Calculated properties

Calculations on Ag2 As1 Rb1 (P4/nmm, tetragonal) with r²SCAN+rVV10 yield a density of 5.50 g/cm³ and a cohesive energy of 2.83 eV/atom.
With r2SCAN, we obtain for Ca1 P1 (P-62m, hexagonal) a formation energy of -1.3 eV per atom.
Calculations on B2 Mo1 Ti1 (Amm2, orthorhombic) with PBE yield a formation energy of -0.8 eV per atom.
With derived from the RPA on formation and cohesion (on PBEsol's orbitals), we obtain for Ga1 Ge2 Li4 Ni3 (R3m, rhombohedral) a formation energy per Li atom by the RPA of -0.90 eV.
With r²SCAN+U, we obtain for O7 V3 (P21/m, monoclinic) (remark: the magnetic order is undecided) a largest atomic moment of 0.71 μB, a magnetisation of 0.08 T and a lead of parallel spins over the best other order of 0.7 meV per magnetic atom.
Calculations on Hf2TaWTe2 (P4mm) with PBE yield a formation energy of -0.4 eV per atom.
With r2SCAN, we obtain for Ca2 Rh3 Si5 (Ibam, orthorhombic) a formation energy of -0.8 eV per atom.
With r2SCAN, we obtain for YbHf2O4S (Cmcm) a volume of 14 Å³ per atom.
Measurements on MnPtGe (P-62c) find a saturation moment per atom of 1.1 μB (powder, 1.8 K, SQUID magnetometry). With r2SCAN, we obtain for MnPtGe (P63/mmc) a magnetic moment of 1.4 μB per atom.
With r²SCAN+rVV10, we obtain for Br1 F4 Rb1 (I4/mcm, tetragonal) a calculated least direct gap of 3.89 eV.
With r2SCAN, we obtain for ordered SnAs0.5P0.5 (P4/mmm, tetragonal) (no spin) a density of 6.30 g/cm³, a cohesive energy of 3.21 eV/atom and a states at Fermi level of 0.329 per eV per atom.
With r2SCAN, we obtain for Al1 Ni2 Tb2 (Immm, orthorhombic) a formation energy of -0.5 eV per atom.